DFT results

Task: estimate the PET-OMat-S (machine-learned potential) result for Ti2ZrGeO8 (P2).
Answer: volume 12.3 Å³/atom

Task: estimate the HSE06@PBE result for YLuO3 (P3m1) (+2% biaxial strain in the (11-20) plane, other dimensions held).
Answer: computed band gap 5.64 eV

Task: estimate the PBE+D4 result for Zn3S2Se (C222).
Answer: computed smallest direct gap 1.206 eV

Task: estimate the r²SCAN+D4 result for Sr3SSe2 (P-6m2).
Answer: mean electron effective mass 0.65 m_e

Q: What does GGA-PBEsol give for CSi2 (Imma) (3 GPa)?
A: The density of states within about 0.2 eV of the Fermi level is 0.281 states/eV per atom.

Task: estimate the GGA-PBE result for Ta3NbCo8 (R3m) (spins ferromagnetic).
Answer: formation energy -0.20 eV/atom

Q: What does rev-vdW-DF2 give for MoWTe4 (P-3m1) (+1% (0001) biaxial strain)?
A: The hole mass (harmonic mean over directions) is 1.440 m_e, the energy relative to the unstrained cell is 2.271 meV/atom and the mean in-plane stress, positive in tension is 1.470 GPa.

Q: What does vdW-DF give for Ge2Bi2Te5 (Cm)?
A: The formation energy is -0.14 eV/atom.
In the lab, Ge2Bi2Te5 (P-3m1) shows a formation enthalpy of -210 kJ/mol, or -0.2418 eV/atom (powder, 298 K, EMF of concentration cells).

Q: What does GGA-PBEsol give for GaInN2 (Pmc2_1) (uniaxial strain ∥ [010]: +1.5%, transverse dimensions constant)?
A: The computed smallest direct gap is 0.400 eV.
Measurements on In0.5Ga0.5N (alloy, wurtzite, P63mc) find a band gap of 1.75 eV (film, 295 K, optical absorption).

Task: estimate the MACE-MPA-0 (machine-learned potential) result for GaCu2ScO4 (P-3m1).
Answer: volume 12.4 Å³/atom

Q: What does r²SCAN+rVV10 give for AuTh2 (I4/mcm)?
A: The density of states within about 0.2 eV of the Fermi level is 1.125 states/eV per atom.

Q: What does PET-MAD-S 1.6 (machine-learned potential) give for Al11Ga (Amm2) (remark: without LO-TO splitting)?
A: The highest zone-center phonon frequency is 330 cm-1.